DFT results

K2MgH4 (space group I4/mmm), (001) surface, 13.4 Å film
functional: PBEsol+D3(BJ)
CBM depth below vacuum: 0.69 eV

orthorhombic calcium fluoride CaF2 (space group #62), neutral interstitial nitrogen, 48-atom cell
functional: DFT-r2SCAN
net spin magnetisation per cell: 1 μ_B
largest atomic spin magnetic moment: 0.516 μ_B

SiGe (space group Cm), Mn substituting for Si (next to 3 Ge and 1 Si), 1 in 18
functional: DFT-r2SCAN
substitutional energy: 1.60 eV

tetragonal magnesium zinc nitride Mg2ZnN2 (space group #139)
functional: DFT (LDA)
E_f: -0.65 eV/atom

tetragonal V4W3 intermetallic (space group #139), (101) surface plane, 9.1 Å film
functional: r2SCAN+SOC
N(E) within ~0.2 eV of E_F: 0.995 states/eV per atom

orthorhombic Ag3Cu3Pt intermetallic (space group #63)
functional: MACE-MPA-0 (machine-learned potential)
mean atomic volume: 15.1 Å3/atom

trigonal thallium zirconium fluoride Tl2ZrF6 (space group #164)
functional: DFT-HSE06
theoretical largest spacing between adjacent energy levels near the Fermi level: 6.168 eV
theoretical ε(lowest unoccupied) − ε(highest occupied): 6.168 eV

tiemannite (HgSe), substitutional sulfur on the selenium site, 1 in 27
functional: DFT-r2SCAN
a-axis lattice constant: 6.175 Å
mean dopant-site bond length (CN = 4): 2.587 Å
change in average atomic volume: -0.468 %

triclinic TlInAs2P4Se12 (space group #1)
functional: DFT-r2SCAN
CBM effective mass: 0.49 mₑ

LaTiO3 (space group C2/m)
functional: DFT-HSE06
remark: doubtful
theoretical bandgap energy: 0.27 eV
observed: LaTiO3 (Pnma): band gap 0.1 eV (300 K, optical conductivity)

Ni5Al (space group P-62m), Hg substituting for Al, 1 in 6
functional: PBEsol+DMFT
max. long-lived d moment (PM state): 0.218 μ_B
largest instantaneous d-shell moment m_inst: 1.020 μ_B

hexagonal BaCu2Al3 intermetallic (space group #191), substitutional lithium on the copper site, 1 in 12
functional: DFT-HSE06
substitutional energy: 0.07 eV

orthorhombic Hg2Zn3S2Te3 (space group #44), (010) surface plane, 8.5 Å film
functional: DFT-r2SCAN
CBM depth below vacuum: 4.08 eV

cubic manganese nitride Mn4N (space group #221), substitutional bismuth on the manganese site (12-fold site), 3.12% Bi
functional: DFT-r2SCAN
N(E) within ~0.4 eV of E_F: 0.810 states/eV per atom
spin polarization near E_F: 19.39 %
net spin magnetisation per cell: 83.94 μ_B
largest atomic spin magnetic moment: 3.626 μ_B

HfTi3C4 (space group Cmce)
functional: DFT-r2SCAN
density: 6.740 g/cm^3
average nearest-neighbor distance ⟨d_NN⟩: 2.229 Å
a-axis lattice constant: 6.217 Å
unit-cell parameter b: 10.74 Å
c-axis length: 5.465 Å
avg. distance from Ti to its 6 NNs: 2.245 Å

hexagonal hafnium chromium phosphide HfCrP (space group #189)
functional: DFT-HSE06
E_f: -0.69 eV/atom